Mg3ZnO4 (Pmn21); r²SCAN; lattice thermal conductivity in its best direction at 300 K by the Boltzmann equation in r2SCAN 35.85 W/(m K)
ScHfGaGe3 (Amm2); r²SCAN; formation energy -0.5 eV/atom
TaBa$_2$N$_3$ (C2/c); r²SCAN; magnetic moment 0.0 μB/atom
NbCo$_3$Li$_2$O$_8$ (21-30) (P6$_3$mc), spin polarization neglected; r2SCAN+U; surface energy 1.4 J/m2
Ag$_2$GeS$_3$ (Cc); PBEsol, with the gap widened to HSE06's; electronic permittivity with the gap widened to HSE06's 7.1; static permittivity with the gap widened to HSE06's 10.7
BeZnSe$_2$ (I-42d); ensemble Monte Carlo (on r2SCAN's valleys corrected by HSE06); drift velocity of electrons at 20 kV/cm 0.498 10⁷ cm/s
Cu3Au-type Cu$_3$Pt (100); r²SCAN; surface energy 1.9 J/m2
GdLa$_2$O$_3$ (P-3m1); r²SCAN; bulk modulus 135 GPa
rock salt strontium monosulfide (Fm-3m); time-dependent r2SCAN; main peak of electron energy loss by TDDFT 13.3 eV
Dy$_2$SrO$_4$ (Pnma); r2SCAN+rVV10 (remark: 4f moments left out); magnetic moment 0.0 μB/atom
Zn2TaN3 (Cmc21); Boltzmann equation in r2SCAN; share of the lattice thermal conductivity that is tunnelling between modes at 300 K by the Boltzmann equation in r2SCAN 0.81 %; ratio of the best direction's lattice thermal conductivity to the worst's at 300 K by the Boltzmann equation in r2SCAN 1.17; lattice thermal conductivity in its worst direction at 300 K by the Boltzmann equation in r2SCAN 21.45 W/(m K); mean width of the phonons, as a share of their frequency, at 300 K by the Boltzmann equation in r2SCAN 0.82 %; mean lattice thermal conductivity in r2SCAN at 300 K 22.8 W/(m K)
AlMn$_6$Si (C2/m), wavelength: 633, thickness: 10; r2SCAN, for the best-conducting or the mean polarisation (remark: above a zero of ε1 at 0.58 eV that is too damped to count); energy of the lowest plasmon for the best-conducting or the mean polarisation 17.80 eV
La$_4$PbSe$_3$ (I4/mmm); the bands' velocities (r2SCAN, with PBEsol's spin-orbit correction); plasma energy in r2SCAN, with any correction for spin-orbit coupling 3.32 eV
Ca2LaCu6 (P6/mmm); r2SCAN, from the optical spectrum; plasma energy of the free electrons 4.70 eV
R-diniobium pentoxide; r2SCAN0; volume 14 Å³/atom [observed: volume = 14.64 Å³/atom (diffraction)]
ZnIn2SnSb4 (I-42m); HSE; computed band gap 0.4 eV
TiBa$_2$OF$_6$ (Cc), gap: own, wavelength: 589, thickness: 500; r2SCAN with independent particles and HSE06's gap, at 589 nm; refractive index at 589 nm, if that lies below the direct gap 1.65; birefringence at 589 nm, if that lies below the direct gap 0.147
La3TiO (Pm-3m), gap: HSE06, wavelength: 193, period: 100, width: 30, height: 150; Meep, on PBEsol; wire-grid extinction ratio at 193 nm 8.0 dB; wire-grid transmittance at 193 nm 21 %
Ir$_5$Mn (20-1) (P2/m); r2SCAN+rVV10; surface energy 2.8 J/m2
TiSc$_2$N$_3$ (I4/mmm); r2SCAN+rVV10, for the best-conducting or the mean polarisation; energy of the lowest plasmon for the best-conducting or the mean polarisation 1.59 eV
SiSeS (P21/c); optB86b-vdW; formation energy -0.5 eV/atom
lanthanum tungsten nitride (R3c), carriers: holes; HSE06 with spin-orbit coupling where it matters, at 300 K; density-of-states mass of the holes in HSE06 3.06 mₑ
Zr$_2$YN$_3$ (I4/mmm); GGA-PBEsol; computed band gap 0.0 eV
NbO$_5$As (Cc); r²SCAN; electronic permittivity 3.85; lowest optical vibration at Γ 72 cm⁻¹; highest vibration at Γ, with the longitudinal shift 1011 cm⁻¹; mean frequency of the polar vibrations 264 cm⁻¹